{"formula": "Cs2S", "sg": "P63/mmc", "xc": "HSE06@PBE", "calculated direct band gap [eV]": 3.187}
{"formula": "ScAlN2", "sg": "P4/mmm", "case": "+1% biaxial strain in the (001) plane", "xc": "WC", "calculated direct band gap [eV]": 0.650}
{"formula": "zinc-blende boron nitride", "case": "-1.5% biaxial strain in the (111) plane", "xc": "DFT-PBE", "remark": "without LO-TO splitting", "top zone-centre optical mode [cm^-1]": 1079, "lab value": "unstrained BN (F-43m): highest zone-centre phonon = 1054 cm⁻¹"}
{"formula": "Al2NP", "sg": "P-6m2", "xc": "vdW-DF-cx", "remark": "without LO-TO splitting", "top zone-centre optical mode [cm^-1]": 738}
{"formula": "filled skutterudite BaFe4Sb12", "xc": "DFT-PBE", "net spin moment [μB per atom]": 0.10}
{"formula": "CuSn4", "sg": "Ccce", "xc": "DFT-PBEsol", "density of electronic states g(E) within roughly 0.2 eV on either side of the Fermi level [states/eV per atom]": 0.431, "Hill-averaged shear modulus GH [GPa]": 17.63, "aggregate Young's modulus Y (VRH) [GPa]": 48.29, "VRH Poisson's ratio": 0.369, "longitudinal sound speed in the polycrystalline material [km s⁻¹]": 3.332, "polycrystalline shear wave velocity [km s⁻¹]": 1.517}
{"formula": "nickel disilicide (NiSi2)", "sg": "Fm-3m", "xc": "DFT (LDA)", "density of electronic states g(E) within roughly 0.2 eV on either side of the Fermi level [states/eV per atom]": 0.283, "mean Fermi velocity ⟨vF⟩ [10⁵ m/s]": 6.742}
{"formula": "lanthanum scandate (LaScO3)", "sg": "P3m1", "case": "at 12 GPa", "xc": "DFT-PBEsol", "mean atomic volume [Å^3/atom]": 12.5, "lab value": "LaScO3 (Pnma) at ambient pressure: volume = 13.31 Å³/atom (diffraction)"}
{"formula": "PtP2SnSe6", "sg": "C2", "case": "+1% uniaxial strain along [001], other dimensions held", "xc": "r²SCAN+rVV10", "hole effective mass (harmonic mean over directions) [mₑ]": 2.028}
{"formula": "Ru2GeSi", "sg": "P4/mmm", "xc": "SevenNet-l3i5 (machine-learned potential)", "lowest zone-center optical phonon frequency (negative if imaginary) [cm^-1]": 56.85}
{"formula": "Te2GeO6", "sg": "P2_1/c", "case": "+3% uniaxial strain along [001], other dimensions held", "xc": "GLLB-SC", "calculated direct band gap [eV]": 6.318}
{"formula": "BaPt2Se3", "sg": "P4_12_12", "xc": "DFT (LDA)", "remark": "doubtful", "hole effective mass (harmonic mean over directions) [mₑ]": 2.347}